crystal & symmetry & system & method & remark & result & experimental value \\
\hline
VV⁰ in 3C-SiC with back Sn+Sn & - & - & r2SCAN hyperfine tensor & - & dipolar coupling constant b for ¹³C on site C1 21.4 MHz & - \\
B19 MoIr & - & - & r²SCAN & - & density 16.24 g/cm^3; cohesive energy (E$_{coh}$) 6.72 eV/atom; DOS at the Fermi level 0.65 per eV per atom & - \\
Ba$_{2}$(O$_{2}$)Cl$_{2}$(001) surface & C2/m & - & vdW-DF-cx & - & ionization energy 7.06 eV & - \\
layer of GaInAsSb on −1.2%-strained InAs, starting with the cation plane & - & - & our DFT code (r2SCAN) & positive if it keeps its carrier in the second material & valence band offset -0.296 eV; conduction band discontinuity 0.148 eV & - \\
TlLuTe$_{2}$ & P$\bar{3}$m1 & - & r2SCAN+rVV10 & - & mean atomic volume 33.5 Å³ per atom & - \\
LaCuSi & P6$_{3}$/mmc & - & r²SCAN & - & mean atomic volume 21.5 Å³ per atom & volume 21.41 Å³/atom (diffraction) \\
LiYPtPb & F$\bar{4}$3m & - & r²SCAN & - & mean atomic volume 19.6 Å³ per atom & - \\
NbSe$_{2}$Br$_{2}$ & P$\bar{1}$ & - & HSE06+D3 & - & computed band gap 1.76 eV & - \\
KY$_{2}$CuTe$_{4}$ & P2/m & - & r²SCAN & - & density 5.17 g/cm^3; E$_{hull}$ (compound itself excluded from the hull) 15 meV/atom; cohesive energy (E$_{coh}$) 4.12 eV/atom & - \\
H|Ge1Si2|H at +3% strain with 15×10¹² electrons per cm² & - & - & VASP (PBE, rigid bands) & - & band gap change due to the Stark effect 55 meV; voltage on the gate 1.84 V; capacitance equivalent thickness 1.72 nm & - \\
BaPuN$_{2}$ & R$\bar{3}$m & - & r²SCAN & the magnetic order is undecided & highest magnetic moment on any atom 3.73 μB; magnetisation μ$_{0M}$ 0.65 T; Fermi-level spin polarization magnitude 83 %; FM stabilisation energy against the most favourable competing order 3 meV per magnetic atom & - \\
crystal of ZnTe grown at anion share 0.45 and a temperature of 650 °C, with phosphorus doping of 10^17.9 per cm³ & - & - & our DFT code (r2SCAN) & - & log₁₀ of the hole density in cm⁻³ 17.80; acceptor transition level relative to the VBM 0.0447 eV; supersaturation (μ − μ$_{sat}$) -0.664 eV & - \\
BaAcAl$_{4}$H & P3m1 & - & r²SCAN & - & formation energy from the elements -0.39 eV/atom & - \\
BaNi$_{12}$B$_{6}$(11$\bar{2}$3) surface & R$\bar{3}$m & spin-unpolarized & r²SCAN & - & surface energy σ 2.08 J/m2 & - \\
NbTcSb & F$\bar{4}$3m & - & PBE & - & mean atomic volume 20.3 Å³ per atom & - \\
YNiIr2B2 & Cmmm & - & r²SCAN & - & density 12.19 g/cm^3; E$_{hull}$ (compound itself excluded from the hull) 27 meV/atom; cohesive energy (E$_{coh}$) 6.60 eV/atom; DOS at the Fermi level 0.30 per eV per atom & - \\